1. Na2AuBi in Cmcm: r2SCAN, at 300 K with vibrations mean atomic volume at T = 300 K (r²SCAN, lattice vibrations included) 27.59 Å³/atom
2. Zr5Ge3B in P63/mcm: r2SCAN, at 300 K with vibrations mean atomic volume at T = 300 K (r²SCAN, lattice vibrations included) 18.18 Å³/atom
3. potassium lithium telluride KLiTe in P4/nmm, tetragonal: r2SCAN+rVV10, at 300 K with vibrations mean atomic volume at T = 300 K (r²SCAN, lattice vibrations included) 30.24 Å³/atom [lab value: volume 30.12 Å³/atom (diffraction)]
4. thorium platinum silicide ThPtSi in I41md, tetragonal: r2SCAN, at 300 K with vibrations mean atomic volume at T = 300 K (r²SCAN, lattice vibrations included) 21.53 Å³/atom
5. Ag7Sn intermetallic in Fm-3m, cubic: r2SCAN, at 300 K with vibrations mean atomic volume at T = 300 K (r²SCAN, lattice vibrations included) 18.35 Å³/atom
6. sodium lanthanum disulfide in R-3m, rhombohedral: r2SCAN, at 300 K with vibrations mean atomic volume at T = 300 K (r²SCAN, lattice vibrations included) 26.05 Å³/atom
7. thorium disulphide in Fm-3m, cubic: r2SCAN, at 300 K with vibrations mean atomic volume at T = 300 K (r²SCAN, lattice vibrations included) 25.08 Å³/atom [lab value: ThS2 (Pnma): volume 22.25 Å³/atom (diffraction)]
8. Pa2Os3Al9 intermetallic in Cmcm, orthorhombic: r2SCAN, at 300 K with vibrations mean atomic volume at T = 300 K (r²SCAN, lattice vibrations included) 16.76 Å³/atom
9. barium copper sulfide BaCu2S2 in P-3m1, trigonal: r2SCAN, at 300 K with vibrations mean atomic volume at T = 300 K (r²SCAN, lattice vibrations included) 20.57 Å³/atom [lab value: BaCu2S2 (Pnma): volume 19.51 Å³/atom (diffraction)]
10. scandium(III) chromate in Ia-3d, cubic: r2SCAN, at 300 K with vibrations mean atomic volume at T = 300 K (r²SCAN, lattice vibrations included) 14.97 Å³/atom
11. molybdenum aluminum silicide MoAlSi in P3212, trigonal: r2SCAN, at 300 K with vibrations mean atomic volume at T = 300 K (r²SCAN, lattice vibrations included) 14.28 Å³/atom
12. Yb2BeSi2O7 in P-421m, tetragonal: r2SCAN, at 300 K with vibrations mean atomic volume at T = 300 K (r²SCAN, lattice vibrations included) 11.69 Å³/atom
13. sphalerite-type cadmium(II) selenide: r2SCAN+rVV10, at 300 K with vibrations mean atomic volume at T = 300 K (r²SCAN, lattice vibrations included) 28.50 Å³/atom [lab value: CdSe (P63mc): volume 28.05 Å³/atom (diffraction)]
14. wurtzite magnesium monosulfide in P63mc, hexagonal: r2SCAN, at 300 K with vibrations mean atomic volume at T = 300 K (r²SCAN, lattice vibrations included) 22.87 Å³/atom [lab value: MgS (Fm-3m): volume 17.61 Å³/atom (diffraction)]
15. SrCaTl6 intermetallic in P4/mmm, tetragonal: r2SCAN, at 300 K with vibrations mean atomic volume at T = 300 K (r²SCAN, lattice vibrations included) 30.05 Å³/atom
16. Li2TmZn4 intermetallic in P63/mmc, hexagonal: r2SCAN, at 300 K with vibrations mean atomic volume at T = 300 K (r²SCAN, lattice vibrations included) 17.07 Å³/atom